{"compound": "WP (tungsten phosphide)", "space_group": "I4₁md", "method": "BLYP", "mean atomic volume [Å3/atom]": 15.5, "experimental value": "WP (Pnma): volume 14.39 Å³/atom (diffraction)"}
{"compound": "rock-salt zirconium mononitride", "system": "+3.6% biaxial strain in the (001) plane, other dimensions held", "method": "LDA+SOC", "DOS near EF (about ±0.2 eV) [states/eV per atom]": 0.352, "average vF [10⁵ m/s]": 9.662}
{"compound": "TiSiO₄ (titanium orthosilicate)", "space_group": "I4̄m2", "system": "+1.2% uniaxial strain along [110]", "method": "hybrid DFT (HSE06)", "theoretical Eg [eV]": 3.61}
{"compound": "wurtzite aluminum nitride", "system": "+3% uniaxial strain along [11-20]", "method": "DFT (PBE)", "harmonic mean of the directional hole effective masses [m₀]": 0.647, "strain energy per atom [meV per atom]": 8.903, "uniaxial stress (+ tensile, − compressive) [GPa]": 8.891}
{"compound": "Ta₆SnSb (tantalum tin antimonide)", "space_group": "Pm3̄", "method": "DFT (PBEsol)", "B0 [GPa]": 199}
{"compound": "MgGeN₂ (magnesium germanium nitride)", "space_group": "P3m1", "system": "+1.5% biaxial strain in the (0001) plane", "method": "DFT (r2SCAN)", "mean atomic volume [Å3/atom]": 12.3}
{"compound": "CaRu₂P₂ (calcium ruthenium phosphide)", "space_group": "I4/mmm", "system": "on the lattice of LaRu2P2", "method": "DFT (PBEsol)", "c-axis resistivity scaling figure of merit (ρ0λ) [10⁻¹⁶ Ω m²]": 15.21}
{"compound": "Al₃AsSb₂", "space_group": "P3m1", "system": "-1.5% uniaxial strain along [0001]", "method": "LAK", "mean atomic volume [Å3/atom]": 28.0}